Computed values

Rh3Sn (Pm-3m) was studied in MACE-MPA-0 (machine-learned potential), where its shear modulus (Hill average) equals 78.27 GPa, its Young's modulus (Hill average) equals 206.6 GPa, its energy relative to the P63/mmc structure equals 1.24 meV/atom, its Poisson's ratio (Hill average) equals 0.320, its longitudinal speed of sound in a polycrystal equals 5.077 km/s and its transverse speed of sound in a polycrystal equals 2.613 km/s.

Within HSE06 hybrid DFT, KSeO₂H (#11) (constrained to the KSeO₂F lattice) (remark: without LO-TO splitting) is found to have a highest zone-center phonon of 2043 cm-1.

Within GGA-PBEsol, Al₂Co₄TiSc (#123) is found to have a formation energy of -0.59 eV/atom.

Within LAK, B2 GaCo (uniaxially strained by +2% along [001], zero transverse strain) is found to have an energy relative to the unstrained cell of 3.776 meV/atom and a uniaxial stress, positive in tension of 4.842 GPa.

Ga₂SiS (#122) was studied in DFT-LDA, where its formation energy equals -0.30 eV/atom.

MgScCu (Cmcm) (on the lattice of MgScPt) was studied in HSE06 hybrid DFT, where its theoretical band gap equals 0.00 eV.

ZrBi₂CaO₆ (#148) was studied in DD-RSH-CAM, where its theoretical band gap equals 4.64 eV.

Ruddlesden-Popper Zn₂K₃F₇ ((100) biaxial strain, ε = +1.6%) was studied in GGA-PBEsol, where its static dielectric constant equals 9.6.

SrRhSi3 (I4mm) was studied in PET-OMAD-S (machine-learned potential), where its bulk modulus equals 97 GPa.

NiV₅ (#10) ((001) biaxial strain, ε = +1%) was studied in HISS, where its volume equals 12.6 Å³/atom.

Within HSE06 hybrid DFT, ordered VW₀.₅Mo₀.₅ (#225) (under an applied pressure of 3 GPa) (remark: without LO-TO splitting) is found to have a highest zone-center phonon of 307 cm-1.

ordered Sn₀.₁₂₅Si₀.₈₇₅ (#156) (uniaxially strained by -2.4% along [11̄00]) was studied in GFN1-xTB (tight binding), where its density of states within about 0.2 eV of the Fermi level equals 0.110 states/eV per atom, its energy relative to the unstrained cell equals 4.183 meV/atom and its uniaxial stress, positive in tension equals -2.297 GPa.

Within GGA-PBEsol, ScLa₃O (#221) is found to have a density of states within about 0.2 eV of the Fermi level of 0.895 states/eV per atom, a shear modulus (Hill average) of 33.50 GPa, a Young's modulus (Hill average) of 85.12 GPa, an elastic constant C11 of 100.8 GPa, an elastic constant C12 of 42.29 GPa and an elastic constant C44 of 36.65 GPa.

KCsSeS (#156) was studied in GGA-PBEsol, where its shear modulus (Hill average) equals 8.10 GPa, its Young's modulus (Hill average) equals 20.86 GPa, its elastic constant C11 equals 30.36 GPa, its elastic constant C12 equals 16.78 GPa and its elastic constant C13 equals 10.00 GPa.

1T-platinum disulphide was studied in rVV10, where its volume equals 19.1 Å³/atom. Experiment gives it a volume of 18.26 Å³/atom (diffraction).

Within optB88-vdW, spinel V₂MgO₄ ((001) biaxial strain, ε = +1%) (remark: not the ground state) is found to have a density of states within about 0.4 eV of the Fermi level of 0.622 states/eV per atom, a spin polarisation near the Fermi level of 78.88 % and a largest spin moment on one atom of 1.758 μB. As measured, V2MgO4 (Fd-3m) has an ordered moment of 0.47 μB (for V, the component along c, at a low temperature, by neutron diffraction, on a single crystal).